At the r2SCAN+D4 level, K4Si23 clathrate shows a formation energy of -0.03 eV/atom.

At the BEEF-vdW level, Zr5Sn3 in P63/mcm shows a formation energy of -0.53 eV/atom. Experiment gives it a formation enthalpy of -570 kJ/mol.

According to BLYP, CuH in P63mc has a formation energy of 0.17 eV/atom. When CuH (P63mc) is measured, the formation enthalpy is 5.1 kcal/mol, or 0.111 eV/atom (298 K).

According to MACE-MPA-0 (a learned potential that was trained on PBE), at its own relaxed structure and not DFT's, C15 CaAl2 has a formation energy of -0.34 eV/atom. Experiment gives it a formation enthalpy of -100 kJ/mol.